When MoW₂ (space group Fmmm) (under uniaxial strain of +0.75% in the [010] direction) is calculated with EAM (force field), the average volume per atom is 15.9 A^3/atom.
When CdGa₂S₄ (space group Fd-3m) is calculated with PBEsol+D3, the average volume per atom is 19.5 A^3/atom. Experiment gives CdGa2S4 (I-4) a volume of 22.37 Å³/atom (diffraction).
We ran PET-OMat-S (machine-learned potential) on C₄MoSi₃ (space group P3m1) and found that its average volume per atom is 11.1 A^3/atom.
We ran r2SCAN on ordered Hf₀.₆Zr₀.₄N (space group Immm) (-1% isotropic strain within the (100) plane) and found that its average volume per atom is 11.6 A^3/atom.
We ran MACE-MPA-0 (machine-learned potential) on Ge₅Sn (space group P3m1) and found that its average volume per atom is 25.2 A^3/atom.
When LiMg₁₄O₁₆Sb (space group P4/mmm) (-0.75% isotropic strain within the (110) plane) is calculated with PBEsol, the average volume per atom is 9.7 A^3/atom.
We ran r2SCAN on alpha-N₄Si₃ (space group P31c) and found that its average volume per atom is 10.4 A^3/atom. As measured, it has a volume of 10.49 Å³/atom (diffraction).
When α-AlF₃ (+3% isotropic strain within the (0001) plane) is calculated with PBE, the average volume per atom is 12.2 A^3/atom. As measured, unstrained AlF3 (R-3c) has a volume of 10.90 Å³/atom (diffraction).
We ran PET-MAD-S 1.6 (machine-learned potential) on C₇Nb₆Ta (space group P-6m2) and found that its average volume per atom is 11.7 A^3/atom.
When chalcopyrite As₂SnZn is calculated with PET-MAD-S 1.6 (machine-learned potential), the average volume per atom is 25.3 A^3/atom. In experiments on it, the volume is 25.04 Å³/atom (diffraction).
We ran revPBE on PbS₃Ti (space group Pm-3m) (3 GPa) and found that its average volume per atom is 21.6 A^3/atom.
We ran PBE+D3(BJ) on ordered Hf₀.₅Zr₀.₅Cl₄ (space group P2) (4 GPa) and found that its average volume per atom is 23.0 A^3/atom.
We ran PBEsol on Ta2NbSi6 (space group C222) (-1% biaxial strain in the (001) plane) and found that its average volume per atom is 14.1 A^3/atom.
We ran SevenNet-l3i5 (machine-learned potential) on BiSbZr₆ (space group P-6m2) and found that its average volume per atom is 22.8 A^3/atom.
When MgZnO2 (space group R-3m) is calculated with PW91, the average volume per atom is 9.9 A^3/atom.
When FeMn₂Ni₉ (space group Cmmm) is calculated with PBEsol, the average volume per atom is 10.7 A^3/atom.
We ran MACE-MPA-0 (machine-learned potential) on CrRh₃ (space group Pm-3m) and found that its average volume per atom is 13.8 A^3/atom.
We ran PBEsol on La4Hf3O12 (space group R-3) and found that its average volume per atom is 13.3 A^3/atom.
When B₅GaN₃Sb₃ (space group C2) is calculated with PBE+D3(BJ), the average volume per atom is 18.2 A^3/atom.
When BrCuHgS (space group Pmma) (+2% isotropic strain within the (100) plane) is calculated with LDA, the average volume per atom is 22.5 A^3/atom. Experiment gives unstrained BrCuHgS (Pmma) a volume of 23.77 Å³/atom (diffraction).
When ordered In₁.₅Al₀.₅O₃ (space group R3) (under uniaxial strain of +1.5% in the [1-100] direction) is calculated with SevenNet-0 (machine-learned potential), the average volume per atom is 12.1 A^3/atom.
We ran PBE on Mo₂NbW₂ (space group Cm) (+1.2% isotropic strain within the (001) plane) and found that its average volume per atom is 16.5 A^3/atom.
When Ga₂InP₃ (space group P6₃mc) is calculated with GFN1-xTB (tight binding), the average volume per atom is 23.5 A^3/atom.
When rocksalt HfN is calculated with r2SCAN, the average volume per atom is 11.6 A^3/atom. As measured, it has a volume of 11.53 Å³/atom (diffraction).
When SrCaZrTiO6 (space group P4/n) is calculated with MACE-MPA-0 (machine-learned potential), the average volume per atom is 13.0 A^3/atom.
When ordered Hf₀.₅Ti₀.₅NbN₂ (space group Pmm2) is calculated with PET-MAD-S 1.6 (machine-learned potential), the average volume per atom is 10.6 A^3/atom.
We ran r2SCAN on AsCa₄CsO₃ (space group P-6m2) and found that its average volume per atom is 25.3 A^3/atom.
When 14H-CSi (space group P3m1) (under uniaxial strain of +1.6% in the [1-100] direction) is calculated with r2SCAN, the average volume per atom is 10.4 A^3/atom. Measurements on unstrained CSi (P3m1) find a volume of 10.35 Å³/atom (diffraction).
We ran PBE+D3 on ordered Mg₀.₂Hg₀.₂Zn₀.₆Te (space group R3m) and found that its average volume per atom is 31.1 A^3/atom.
When Cu₂O₃Sr (space group Cmmm) (4.5 GPa) is calculated with LDA, the average volume per atom is 12.0 A^3/atom.
We ran PBE on awaruite (FeNi₃) (under uniaxial strain of +1% in the [111] direction) and found that its average volume per atom is 11.2 A^3/atom. In experiments on unstrained FeNi3 (Pm-3m), the volume is 11.14 Å³/atom (diffraction).
When C₅WZr₄ (space group R-3m) (under uniaxial strain of -1.2% in the [0001] direction) is calculated with PBEsol, the average volume per atom is 12.1 A^3/atom.